[r²SCAN] monoclinic Sr2ZnGeN (space group P2_1/m, No. 11): average volume per atom = 23.3 A^3/atom
[PET-OMat-S (machine-learned potential)] orthorhombic NbCr5 (space group Cmmm, No. 65): average volume per atom = 12.7 A^3/atom
[vdW-DF-C09] LaAuGa2Al4 (space group P4/mmm): average volume per atom = 19.5 A^3/atom
[PBEsol] NaAgTa2N4 (space group C2), I-4 order (remark: doubtful: it relaxed to a cell whose proportions differ from the given one's by over 8%): average volume per atom = 14.8 A^3/atom
[SevenNet-l3i5+D3(BJ) (machine-learned potential)] cubic Sr2NH (space group Fd-3m, No. 227): average volume per atom = 19.2 A^3/atom
[PBEsol] tetragonal BaCa2InO4F (space group I4/mcm, No. 140): average volume per atom = 14.5 A^3/atom
[CHGNet 0.3.0 (machine-learned potential)] tetragonal Ca2Cu6P5 (space group I4/mmm, No. 139): average volume per atom = 15.2 A^3/atom
[PBEsol] CuZr2Sb3 (space group P-4m2): average volume per atom = 21.4 A^3/atom; vs observed: volume = 22.51 Å³/atom (diffraction)
[rev-vdW-DF2] monoclinic OsHBr2Cl4 (space group C2/m, No. 12), biaxial ε∥ = -1%, (100) plane: average volume per atom = 23.8 A^3/atom
[PET-OMat-S+D3(BJ) (machine-learned potential)] hexagonal LuF3 (space group P6_3/m, No. 176): average volume per atom = 12.3 A^3/atom
[r²SCAN] tetragonal V8Nb (space group I4/mmm, No. 139): average volume per atom = 13.9 A^3/atom
[rev-vdW-DF2] trigonal MnN2O2 (space group P-3m1, No. 164): average volume per atom = 12.3 A^3/atom
[r²SCAN] chalcopyrite ZnSnAs2 (space group I-42d), -1.5% biaxial strain in the (001) plane: average volume per atom = 24.9 A^3/atom; vs observed: unstrained ZnSnAs2 (I-42d): volume = 25.04 Å³/atom (diffraction)
[PBEsol] orthorhombic ordered Cd0.25Mg0.75S (space group Pmm2, No. 25): average volume per atom = 23.1 A^3/atom
[r²SCAN] orthorhombic BaTi2O5 (space group Pnma, No. 62): average volume per atom = 13.8 A^3/atom; vs observed: BaTi2O5 (C2): volume = 12.70 Å³/atom (293 K, diffraction)
[rev-vdW-DF2] 6R-TaSe2: average volume per atom = 21.7 A^3/atom; vs observed: TaSe2 (P63/mmc): volume = 21.58 Å³/atom (diffraction)